| crystal | space group | case | experimental value | functional | remark | result |
|---|---|---|---|---|---|---|
| beta-tridymite SiO2 | - | +1.6% uniaxial strain along [0001], other dimensions held | unstrained SiO2 (rutile (stishovite), P42/mnm): highest zone-centre phonon 967 cm⁻¹ (Raman scattering) | Vashishta (force field) | without LO-TO splitting | highest zone-center phonon frequency 547 cm-1 |
| monoclinic GaAlSe3 | C2/m | - | - | MACE-MPA-0+D3(BJ) (machine-learned potential) | - | shear modulus (Hill average) 26.16 GPa; Young's modulus (Hill average) 68.77 GPa |